Calculated properties

SevenNet-l3i5 (machine-learned potential) predicts that Cd2SSe (space group R3m) (+3.6% shear strain between [11-20] and [0001]) has an energy relative to the unstrained cell of 1.507 meV/atom and a shear stress of 0.476 GPa.

PBE+U predicts that BaSrMnO4 (space group Pna21) has a formation energy of -2.56 eV per atom.

SCAN gives ordered Si0.5Ge0.5O2 (space group P1, No. 1) (P1 configuration, 62% heteroatomic pairs) (remark: doubtful: it includes the strain energy of another functional's geometry) a formation energy of -2.38 eV per atom.

SevenNet-0 (machine-learned potential) gives AlB5As6 (space group P-62m, No. 189) (remark: doubtful: it includes the strain energy of another functional's geometry) a formation energy of 0.38 eV per atom.

mBJ gives PbGe4Se3Te2 (space group R3m) a hole mass (harmonic mean over directions) of 0.085 m_e.

r2SCAN meta-GGA gives IrRhCu6 (space group P-6m2, No. 187) (external pressure of 8 GPa) a density of states within about 0.2 eV of the Fermi level of 0.798 states/eV per atom.

DFT (PBEsol) predicts that RhO2 (space group P42/mnm) (remark: doubtful) has a formation energy of -0.95 eV per atom. In experiments on RhO2 (P42/mnm), the formation enthalpy is -245 kJ/mol, or -0.846 eV per atom (extrapolated from measurements at 850 to 1,050 K, at 298 K, from a solid-state electrochemical cell's emf).

DFT (PBEsol) gives ordered KTa0.5Nb0.5O3 (space group Pm, No. 6) (ε_biax = -2.25% in the (001) plane) a lattice constant a of 3.914 Å, a lattice constant b of 3.886 Å, a lattice constant c of 8.228 Å, a density of 5.945 g/cm³, a mean distance to the nearest neighbour of 2.074 Å and a longest distance from K to its first shell of neighbours of 2.952 Å.

DFT-LDA predicts that C14 Laves phase NbFe2 (remark: doubtful) has a computed band gap of 0.00 eV.

PBE+D3 predicts that In4Al3P3As4 (space group R3m) (-1% biaxial strain in the (0001) plane) has a computed smallest direct gap of 0.492 eV.

DFT (PBEsol) predicts that ordered Ga1.5Al0.5S3 (space group R3, No. 146) has a lowest optical phonon at the zone centre (negative if imaginary) of 81.89 cm⁻¹.

PET-OMat-S (machine-learned potential) gives Zr5CN4 (space group R-3m) a volume of 12.3 Å³ per atom.

WC gives scheelite-type NaReO4 (ε_biax = +2.4% in the (001) plane) (remark: doubtful) a hole mass (harmonic mean over directions) of 3.202 m_e.

GFN1-xTB (tight binding) gives ordered Ga0.875Al0.125As (space group Cm, No. 8) (ε_biax = +2% in the (100) plane) a volume of 24.4 Å³ per atom.

mBJ gives ZrGe2O6 (space group C222, No. 21) a computed smallest direct gap of 6.547 eV.

PET-OMAD-S (machine-learned potential) gives defect chalcopyrite CdGa2Se4 (ε_biax = +4.5% in the (001) plane) a volume of 26.1 Å³ per atom. Measurements on unstrained CdGa2Se4 (I-4) find a volume of 25.28 Å³/atom (diffraction).

rev-vdW-DF2 predicts that PtPdSe4 (space group P2_1/c, No. 14) has a mean distance from the Se site to its 3 nearest neighbours of 2.457 Å.

DFT (PBEsol) predicts that NaScF4 (space group R-3m) has a lowest optical phonon at the zone centre (negative if imaginary) of 123.4 cm⁻¹, a mean electronic relative permittivity of 2.414, a long-wavelength refractive index (mean over directions) of 1.554 and a birefringence (extraordinary less ordinary index) of 0.000. Measurements on NaScF4 (hexagonal) find a refractive index of 1.431 (at 589 nm, in the basal plane).

DFT (PBE) gives Sr2BiNbO6 (space group P4/mmm, No. 123) (external pressure of 20 GPa) a lattice constant a of 4.100 Å, a lattice constant c of 8.139 Å, a density of 6.957 g/cm³, a mean distance to the nearest neighbour of 2.159 Å, a shortest distance from Sr to its first shell of neighbours of 2.842 Å and a longest distance from Sr to its first shell of neighbours of 2.935 Å.

PET-OMAD-S (machine-learned potential) gives half-Heusler ScAuSn (space group F-43m) a shear modulus (Hill average) of 43.55 GPa, a Young's modulus (Hill average) of 113.2 GPa, an elastic constant C11 of 134.9 GPa, an elastic constant C12 of 73.80 GPa, an elastic constant C44 of 55.20 GPa and a Poisson's ratio (Hill average) of 0.300.

revPBE gives TaWCu6 (space group P-6m2, No. 187) a density of states within about 0.2 eV of the Fermi level of 0.755 states/eV per atom.

MACE-MPA-0 (machine-learned potential) predicts that ordered SnS0.25Te1.75 (space group P3m1, No. 156) (remark: doubtful: it includes the strain energy of another functional's geometry) has a formation energy of -0.06 eV per atom.

DFT (PBEsol) predicts that Ni2InSb (space group Pmn2_1, No. 31) (uniaxial strain ∥ [010]: -1%) has a longest distance from Sb to its first shell of neighbours of 2.624 Å and a mean transverse strain of 0.446 %.

DFT (PBEsol) gives NbZr2O6 (space group P-3m1, No. 164) (ε_biax = +1.2% in the (0001) plane) a volume of 10.7 Å³ per atom.

PET-OMat-S (machine-learned potential) predicts that Ba2Mn2As2O (space group P6_3/mmc, No. 194) (remark: not the ground state) has a lowest optical phonon at the zone centre (negative if imaginary) of 38.48 cm⁻¹.

r²SCAN+D3(BJ) gives W2MoS6 (space group P3m1) (+3% biaxial strain in the (0001) plane) a volume of 18.7 Å³ per atom.

DFT (PBE) predicts that ordered Si0.5Sn0.5 (space group P3m1, No. 156) (ε_biax = +1.5% in the (0001) plane) has a strain normal to the (0001) plane of -0.821 %.

r2SCAN meta-GGA predicts that ThCoGa4 (space group Cmcm, No. 63) (uniaxial strain ∥ [001]: -4.5%) has a lattice constant a of 4.224 Å, a lattice constant b of 15.76 Å, a lattice constant c of 6.260 Å, a density of 9.082 g/cm³, a mean distance to the nearest neighbour of 2.531 Å and a shortest distance from Ga to its first shell of neighbours of 2.297 Å.

TPSS predicts that ZrNbC2 (space group Pmmn, No. 59) has a density of states within about 0.2 eV of the Fermi level of 0.321 states/eV per atom.

DFT (PBE) gives ordered Hf0.75Zr0.25O2 (space group P-42m, No. 111) (remark: doubtful) a hole mass (harmonic mean over directions) of 1.293 m_e.

HSEsol gives ZrVN2 (space group P4/mmm, No. 123) a computed band gap of 0.00 eV.

DFT (PBEsol) gives LiHfZr2 (space group Pmm2, No. 25) (uniaxial strain ∥ [001]: -0.75%) a lattice constant a of 3.025 Å, a lattice constant b of 5.055 Å, a lattice constant c of 5.458 Å, a density of 7.318 g/cm³, a mean distance to the nearest neighbour of 3.025 Å and a shortest distance from Li to its first shell of neighbours of 3.025 Å.